DFT results

## Br₂ClInTl (P1)
GGA-PBEsol results
volume per atom: 34 Å³ per atom

## CuPd₂ (I4/mmm)
MACE-MPA-0 (machine-learned potential) results
lowest zone-centre optic mode frequency (negative when imaginary): 116.4 cm⁻¹

## InS₃Sc (P2₁/m), +1.5% uniaxial strain along [010], other dimensions held
rVV10 results
E(ε) − E(0): 1.438 meV/atom
uniaxial stress (tension positive): 1.208 GPa

## Al₄GaN₂P₃ (I4̄m2), -0.8% biaxial strain in the (001) plane
r²SCAN results
E(ε) − E(0): 1.135 meV/atom
average in-plane stress (σ_xx + σ_yy)/2 (tensile > 0): -1.455 GPa

## BrI₃O₄Sc₄ (Cm)
HSE06+D3(BJ) results
volume per atom: 21 Å³ per atom

## Zn4Se3Te (Cm)
HSE06 results
calculated VBM–CBM gap: 1.9 eV

## alpha-CO (P2₁3)
r2SCAN+D3(BJ) results
remark: without LO-TO splitting
highest-frequency Γ mode without LO–TO splitting: 2192 cm⁻¹
measured: highest zone-centre phonon = 2139 cm⁻¹ (Raman scattering)

## CsKHgO2 (I4mm)
B3LYP results
calculated minimum vertical band gap: 3.843 eV

## BCu₃La (Pm3̄m), on the lattice of LaRh3B
HSE06 results
calculated VBM–CBM gap: 0.0 eV

## AlCaPt (P4/nmm)
GGA-PBEsol results
out-of-plane (c-axis) ρλ product: 34.99 10⁻¹⁶ Ω m²

## AlInN₄Sc₂ (Cmmm)
HSE06 results
calculated VBM–CBM gap: 2.1 eV

## AgAlSe₂ (R3̄m)
r²SCAN results
crystal density: 5.245 g/cm3
mean nearest-neighbour distance: 2.492 angstrom
a: 3.737 angstrom
lattice constant c: 23.00 angstrom
average distance from the Se site to its 4 nearest neighbors: 2.531 angstrom
measured: AgAlSe2 (chalcopyrite, I-42d): density = 5.07 g/cm³ (X-ray)

## defect chalcopyrite Ga₂MnS₄, +3% biaxial strain in the (001) plane, other dimensions held
GGA-PBEsol results
remark: without LO-TO splitting
highest-frequency Γ mode without LO–TO splitting: 336 cm⁻¹

## Si₂TiW₂Zr (P4mm)
r²SCAN results
density of electronic states g(E) within roughly 0.2 eV on either side of the Fermi level: 0.604 states/eV per atom

## frankdicksonite (BaF₂), -3% biaxial strain in the (001) plane, other dimensions held
PBE0 results
calculated VBM–CBM gap: 9.9 eV
measured: unstrained BaF2 (Fm-3m): band gap = 10.59 eV

## T′-La2CuO4 (I4/mmm), +2% biaxial strain in the (001) plane, other dimensions held
r²SCAN results
ρ_ab (phonon-limited, 300 K): 37.45 uOhm cm
λ_e-ph: 0.283
electron mean free path at 300 K: 7.228 nm

## AsF₅Rb₂ (I4mm), on the lattice of Cs2AsF5
DD-PBE0 results
calculated VBM–CBM gap: 9.2 eV

## AlLa₂Y (P4/mmm), on the lattice of MgLa2Y
r²SCAN results
lowest zone-centre optic mode frequency (negative when imaginary): -39.27 cm⁻¹

## AcRbTe₂ (P6₃/mmc)
GGA-PBEsol results
volume per atom: 42 Å³ per atom

## Sn3SeS5 (P3m1), +1.5% biaxial strain in the (0001) plane
r2SCAN+D3(BJ) results
lowest zone-centre optic mode frequency (negative when imaginary): 22.02 cm⁻¹

## Ag₄ScY (C2/m), +1% biaxial strain in the (010) plane
r2SCAN+SOC results
density of electronic states g(E) within roughly 0.2 eV on either side of the Fermi level: 0.386 states/eV per atom
E(ε) − E(0): 1.383 meV/atom
average in-plane stress (σ_xx + σ_yy)/2 (tensile > 0): 1.142 GPa

## HfRh₂Zn (Pmmm)
optB86b-vdW results
ΔE_f: -0.8 eV/atom

## hexagonal GeSb₄Te₇ (P3̄m1), -0.75% uniaxial strain along [11-20]
HSE06 results
calculated minimum vertical band gap: 0.540 eV

## LaNi2Si2 (I4/mmm)
HSE12s results
volume per atom: 16 Å³ per atom